Simulation summary

Compound; Symmetry; Case; Method; Remark; Result; observed
FeCo; Cmmm; -; LDA; -; magnetization M 2.07 μ_B/atom; FeCo (phase not stated): saturation moment per atom = 2.4 μB (293 K)
orthorhombic calcium chloride; Pnnm; (010) facet, 16.0 Å film; PBEsol; -; γ_surf 0.28 J/m^2; -
Li3Zn2SbO6; C2/m; (010) surface, 13.7 Å film; PBE; -; CBM depth below vacuum 3.32 eV; -
Ti2PbBaO6; I4mm; F dopant on an O site (next to 1 Ti), 1 in 18; AM05; doubtful; "net spin magnetisation per cell 0.002 μB; largest atomic spin magnetic moment 0.001 μB"; -
BiSnSbTe4; R3m; atomically thin sheet, 2 layers; LDA; -; calculated smallest valence-to-conduction band gap at the same k-point 0.431 eV; -
indium(I) chloride (InCl); -; slab model of the (001) surface, about 9 Å thick, with Ag for the outermost In; HSE06; -; calculated energy band gap 2.96 eV; -
Zr3HfO8; C222; -; PBEsol; doubtful; hole effective mass m_h* harmonically averaged over directions 1.155 m_e; -
Sn2Au7Rb4; R-3m; -; PBEsol; -; mean atomic volume 29.8 Å^3/atom; volume = 29.88 Å³/atom (diffraction)
TaAgK2S4; Fddd; (010) facet, 10.1 Å film; PET-OMat-S (machine-learned potential); -; γ_surf 0.20 J/m^2; -
In4Te2SeS; Cm; atomically thin sheet, 1 layer; r2SCAN; doubtful: it includes the strain energy of another functional's geometry; ΔE_f -0.55 eV per atom; -
fcc copper; -; -; PBE; -; density of electronic states g(E) within roughly 0.4 eV on either side of the Fermi level 0.276 states/eV per atom; -
Al3Ir2Mn3; P-6m2; Zn dopant on an Al site (9-fold site), 8.33% Zn; optB88-vdW; doubtful: the average over energy may be far from the value at the Fermi level itself, and can even change the other way; spin polarization near E_F -15.98 %; -
Al2PdAg; Fm-3m; Si dopant on an Al site, 6.25% Si; PBE; -; "length of lattice vector a 6.274 Å; average of the 8 shortest interatomic distances from the doping site 2.728 Å; ΔV_atom/V_atom 0.221 %"; -
Pb2SSe; R-3m; neutral H at an interstitial site, under +1.5% of biaxial strain in the (0001) plane ({111} on the underlying cubic axes), 28-atom cell, from the pure elements; PBEsol; doubtful; E_f 0.50 eV; -
orthorhombic dinickel silicide; -; (001) facet, 7.0 Å film; PET-OMat-S (machine-learned potential); -; γ_surf 2.11 J/m^2; -
L12 YPt3; Pm-3m; -; LAK; -; density of electronic states g(E) within roughly 0.4 eV on either side of the Fermi level 0.572 states/eV per atom; -
cadmium metagermanate (CdGeO3); R-3c; (11-20) facet, 10.6 Å film; LDA; doubtful: the cells may differ in a second way, such as a distortion that only some of them made, so their differences needn't come from the stated change; IP 6.46 eV; -
AlNbHfC; P-3m1; neutral Al vacancy, 32-atom cell, from the pure elements; r2SCAN; -; E_f 3.22 eV; -
ZrTi4N5; C2/m; (100) surface, 17.5 Å film; BLYP; -; density of electronic states g(E) within roughly 0.2 eV on either side of the Fermi level 0.401 states/eV per atom; -
boron phosphide (BP); -; neutral B-on-P antisite defect in a sheet, 32-atom cell; optB86b-vdW; -; CBM depth below vacuum 5.30 eV; -
GaAlSc4N6; Cm; -; PET-OMAD-S (machine-learned potential); -; bulk modulus B_0 212 GPa; -
galena (lead(II) sulfide); -; (001) facet, 14.8 Å film; PBEsol; -; IP 4.31 eV; PbS (Fm-3m): ionisation energy = 5 eV (photoemission threshold)
CuAu-type PtNi; -; -; PBEsol; -; ΔE_f -0.09 eV per atom; Pt0.5Ni0.5 (alloy, Fm-3m): formation enthalpy = -9.264 kJ/mol, or -0.09601 eV/atom (298 K, solid solution, from solid Pt and Ni)
perovskite potassium nickel trifluoride; -; -; PBE; -; largest atomic spin magnetic moment 1.540 μB; ordered moment = 1.9 μB (perovskite, for Ni, neutron diffraction)